Simulation summary

## tetragonal ordered Rb0.5Li0.5Cl [P4/nmm, #129], (100) facet, 9.4 Å film
DFT (r2SCAN) results
calculated minimum direct energy gap: 5.725 eV

## monoclinic SnGeBi2Se5 [Cm, #8], (010) facet, 5.8 Å film
optB86b-vdW results
calculated minimum direct energy gap: 1.282 eV

## rhombohedral InNbO3 [R-3, #148]
HSE12 results
calculated minimum direct energy gap: 1.873 eV

## orthorhombic BeHgZnTe3 [Imm2, #44], (010) facet, 4.3 Å film
sX-LDA results
calculated minimum direct energy gap: 2.097 eV

## monoclinic TeAsI [P2_1/m, #11], two-dimensional crystal, 2 layers
GW (G₀W₀@r2SCAN) results
calculated minimum direct energy gap: 1.765 eV

## tetragonal cerium(IV) orthosilicate [I4_1/amd, #141], (110) facet, 4.9 Å film
HSEsol results
calculated minimum direct energy gap: 3.402 eV

## orthorhombic ordered Mg0.2Cd0.4Hg0.4Te [Imm2, #44]
HISS results
calculated minimum direct energy gap: 1.383 eV

## tetragonal In2AlAsSb2 [I-4m2, #119], (100) facet, 6.6 Å film
hybrid DFT (HSE06) results
calculated minimum direct energy gap: 1.216 eV

## tetragonal Pb3Sn2SSe4 [I4/mmm, #139], (100) facet, 8.5 Å film
optB88-vdW results
calculated minimum direct energy gap: 0.917 eV

## tetragonal PbSn2SSe2 [I4/mmm, #139], (110) facet, 5.9 Å film
hybrid DFT (HSE06) results
calculated minimum direct energy gap: 1.351 eV

## orthorhombic ScTaCo2Bi2 [Pmn2_1, #31], (100) facet, 8.6 Å film
hybrid DFT (HSE06) results
calculated minimum direct energy gap: 0.692 eV

## Al5P3Sb2 [Imm2], (100) surface, 6.1 Å film
hybrid DFT (HSE06) results
calculated minimum direct energy gap: 0.826 eV

## Cs2TlAs [P21/m]
DFT-PBEsol results
remark: doubtful: the gap is so narrow that the bands may be crossed or inverted
calculated minimum direct energy gap: 0.174 eV

## monoclinic AsSe2 [C2/m, #12], two-dimensional crystal, 2 layers
HISS+SOC results
calculated minimum direct energy gap: 2.036 eV

## monoclinic ordered PtS0.5Se1.5 [P2_1/m, #11]
HSE06+D3(BJ) results
calculated minimum direct energy gap: 0.496 eV

## KLiZnTe2 [C2/m], (100) surface, 12.0 Å film
hybrid DFT (HSE06) results
calculated minimum direct energy gap: 2.374 eV

## RbKS [Pnma], (100) surface, 12.2 Å film
N12-SX results
calculated minimum direct energy gap: 2.094 eV

## monoclinic cobalt phosphosulphide [P2_1/c, #14], (100) facet, 10.7 Å film
hybrid DFT (HSE06) results
calculated minimum direct energy gap: 1.682 eV

## tetragonal Cu4ZrS4 [I-42m, #121], (001) facet, 10.7 Å film
DFT (r2SCAN) results
calculated minimum direct energy gap: 1.531 eV

## tetragonal ordered AgCl0.5Br0.5 [I-42d, #122], (110) facet, 4.2 Å film
hybrid DFT (HSE06) results
calculated minimum direct energy gap: 3.477 eV

## HfSnPtS6 [P312], sheet, 2 layers
EV93 results
calculated minimum direct energy gap: 1.939 eV

## Ba2AuP, film with its surfaces parallel to the (110) planes, about 8 Å thick (on the ordered crystal's own axes), with Bi for the outermost P
TASK results
calculated minimum direct energy gap: 0.570 eV

## monoclinic ScCuSSe [C2/m, #12], (100) facet, 12.4 Å film
hybrid DFT (HSE06) results
calculated minimum direct energy gap: 1.704 eV

## tetragonal rubidium silver bismuth chloride [I4/m, #87], (100) facet, 14.6 Å film
HISS results
calculated minimum direct energy gap: 3.891 eV

## tetragonal silver aluminum oxide [I-42d, #122], (110) facet, 10.5 Å film
DFT (LDA) results
calculated minimum direct energy gap: 1.100 eV

## orthorhombic ordered Sc0.75In0.25N [Pmmn, #59], (010) facet, 11.3 Å film
TASK results
calculated minimum direct energy gap: 1.718 eV

## KTaO3 [C2/c]
HISS results
calculated minimum direct energy gap: 5.769 eV
measured: KTaO3 (Pm-3m): smallest direct gap = 4.15 eV (295 K, spectroscopic ellipsometry)

## trigonal CdZn2S2Te [P3m1, #156], (11-20) facet, 8.1 Å film
WC results
calculated minimum direct energy gap: 1.778 eV

## tetragonal Na2PdH4 [I4/mmm, #139]
DFT (r2SCAN) results
calculated minimum direct energy gap: 2.650 eV

## tetragonal TlHF2 [I4/mcm, #140], (100) facet, 5.9 Å film
hybrid DFT (HSE06) results
calculated minimum direct energy gap: 4.998 eV

## monoclinic CuTeSeCl [P2_1/c, #14], two-dimensional crystal, 3 layers
rVV10 results
calculated minimum direct energy gap: 0.797 eV

## CsTlTeSe2 [C2/m], (010) surface, 10.7 Å film
hybrid DFT (HSE06) results
calculated minimum direct energy gap: 1.606 eV